First-principles data

[LDA] KInS2 in C2/c: formation energy per atom = -0.98 eV atom⁻¹
[PBEsol] potassium tungsten oxide K₂WO₄ in C2/m: formation energy per atom = -2.22 eV atom⁻¹ [experiment: formation enthalpy = -1582 kJ/mol (298.15 K, assessed thermochemical value)]
[SCAN] L21 Rh₂CuSn: formation energy per atom = -0.34 eV atom⁻¹
[r2SCAN+D3] lanthanum osmium antimonide LaOs₄Sb₁₂ in Im3̄: formation energy per atom = -0.28 eV atom⁻¹
[PBE0] Bi3 Cl1 O4 in C2/c: formation energy per atom = -1.20 eV atom⁻¹
[r2SCAN+rVV10, corrected for spin-orbit coupling] half-Heusler LuPtBi in F-43m: formation energy per atom = -1.04 eV atom⁻¹
[BLYP] CdI2-type TiTe₂ (remark: it relaxed far from the starting structure): formation energy per atom = -0.72 eV atom⁻¹ [experiment: formation enthalpy = -50.9 kcal/mol]
[LDA] osmium germanide OsGe₂ in C2/m: formation energy per atom = -0.13 eV atom⁻¹